First-principles data

r2SCAN run on tetragonal LuMgPb (I4/mmm) finished: bulk modulus = 60 GPa
PBE run on hexagonal VFeB (P-62m), spin-unpolarized finished: bulk modulus = 282 GPa
r²SCAN+U run on orthorhombic iron(III) oxyhydroxide (Pmn2_1) finished: bulk modulus = 155 GPa [expt.: FeO(OH) (goethite, Pnma): bulk modulus 120 GPa (298 K, second-order Birch-Murnaghan fit, K' fixed at 4, diamond anvil cell XRD)]
r2SCAN run on trigonal palladium difluoride (P-31m) finished: bulk modulus = 91 GPa
r2SCAN run on tetragonal EuCuBeSi2 (I-4m2) finished: bulk modulus = 96 GPa
r2SCAN run on CaIr4CdB4 (F222) finished: bulk modulus = 192 GPa
r2SCAN run on cubic NdOs4Sb12 (Im-3) finished: bulk modulus = 110 GPa
PBE run on orthorhombic TiMoBC (Cmcm) finished: bulk modulus = 269 GPa
r2SCAN run on hexagonal silicon(IV) oxide (P6_1) finished: bulk modulus = 24 GPa [expt.: SiO2 (amorphous): bulk modulus 38 GPa (293 K)]
PBE run on Sc2Ni3B6 (Cmmm) finished: bulk modulus = 201 GPa
r2SCAN run on tetragonal CaHfNi4Si4 (P4/mmm) finished: bulk modulus = 144 GPa
PBE run on hexagonal Ti2NiAl3 (P6_3/mmc) finished: bulk modulus = 126 GPa
PBE run on rhombohedral Al6C3N2 (R-3m) finished: bulk modulus = 164 GPa
r²SCAN+rVV10 run on RbLaTiO4 (P4/nmm) finished: bulk modulus = 100 GPa
r2SCAN run on monoclinic germanium monophosphide (C2/m) finished: bulk modulus = 25 GPa
r2SCAN run on hexagonal Hf6FeGa2 (P-62m), spin-unpolarized finished: bulk modulus = 125 GPa
r²SCAN+rVV10 run on TeO2 (P-421m) finished: bulk modulus = 42 GPa [expt.: TeO2 (P43212): bulk modulus 48.7 GPa (single crystal, resonant ultrasound down to 10 K)]
r²SCAN+U run on CdNi2F6 (P42/mnm) finished: bulk modulus = 108 GPa
PBE run on monoclinic Nd3Re2B10 (P2/m) finished: bulk modulus = 194 GPa
r2SCAN run on beta1-Cu3Al (Fm-3m) finished: bulk modulus = 152 GPa
r2SCAN run on cubic GdMgAg2 (Fm-3m) finished: bulk modulus = 68 GPa
r2SCAN run on tetragonal thorium diarsenide (P4/nmm) finished: bulk modulus = 97 GPa
r²SCAN+rVV10 run on half-Heusler VRuSb (F-43m) finished: bulk modulus = 181 GPa
r2SCAN run on Co2Ni4B3 (I4/mcm) finished: bulk modulus = 273 GPa